| compound | space group | case | measured | functional | remark | volume [Å³ per atom] |
|---|---|---|---|---|---|---|
| BaRhPO6 | #149 | - | - | HSE06 | - | 13.3 |
| ordered AlP0.75Sb0.25 | #160 | uniaxial strain ε = +2.4% along [0001] | - | PBEsol | - | 22.7 |
| TiRu5 | P-62m | - | - | PET-OMAD-S (machine-learned potential) | - | 13.6 |
| KLiSe | #129 | - | volume = 24.62 Å³/atom (diffraction) | LDA | - | 22.4 |
| PbInFeF6 | #156 | - | - | r²SCAN+rVV10 | - | 14.4 |
| Pb2NiN2 | #69 | - | - | PBEsol | doubtful: it relaxed to a cell whose proportions differ from the given one's by over 8% | 16.8 |
| Be2Zn2SeS3 | #8 | - | - | PET-MAD-S 1.6+D3(BJ) (machine-learned potential) | - | 17.3 |
| RbB2NbO6 | #148 | - | RbB2NbO6 (Pc): volume = 13.71 Å³/atom (diffraction) | N12 | - | 13.3 |
| CsTiO6Cl | #149 | - | - | r²SCAN+D3(BJ) | - | 15.3 |
| Rb2FCl | #166 | - | - | r2SCAN | - | 28.5 |
| Hf2ZrMoSe8 | #12 | - | - | rVV10 | not the ground state | 24.9 |
| galena (PbS) | - | - | volume = 26.06 Å³/atom (250 K, diffraction) | r²SCAN0 | - | 26.4 |
| Ba2ZrTiO6 | Fm-3m | - | - | OFR2 | - | 13.6 |
| Zr3Ga | #223 | - | - | SCAN | - | 20.7 |
| CsAlMo2O8 | P-3m1 | - | volume = 17.87 Å³/atom (diffraction) | HSE06 | - | 18.7 |
| SiGe4C | #156 | - | - | r2SCAN | - | 18.7 |
| CsCuO | #63 | - | volume = 25.60 Å³/atom (diffraction) | WC | - | 25.4 |
| SrSe2 | C2/c | - | - | r2SCAN | - | 29.4 |
| chalcopyrite ZnSnN2 | I-42d | - | - | LDA | - | 13.2 |
| Ti3N4 | R-3m | - | - | PET-OMAD-S (machine-learned potential) | - | 9.7 |
| MgCd3SeTe3 | #156 | - | - | LDA | - | 31.1 |
| LaYPt2 | #38 | biaxially strained by +1.6% in the (001) plane | - | MACE-MPA-0 (machine-learned potential) | - | 24.4 |
| Zr4VWN6 | #12 | - | - | HSE06 | not the ground state | 11.2 |
| LaGd3Y4Bi4 | C2/m | - | - | r2SCAN | - | 30.1 |
| HfSn2O6 | #162 | - | - | PBEsol | - | 12.1 |
| Li2CdSnSeSTe2 | #8 | - | - | PBEsol | - | 27.5 |
| Mg2Zn2SO3 | #8 | - | - | r2SCAN | - | 13.6 |
| YSi | #11 | - | - | BEEF-vdW | - | 21.5 |
| Na2SICl3Br2 | #42 | - | - | r2SCAN | - | 30.2 |
| RaAu2Cl6 | #71 | - | - | HSE06 | - | 29.3 |
| IrRuO4 | #65 | (1+1) SL | - | PBEsol | - | 10.4 |
| Sc3In3GaN7 | R3m | -0.5% biaxial strain in the (0001) plane | - | PET-OMat-S (machine-learned potential) | - | 11.8 |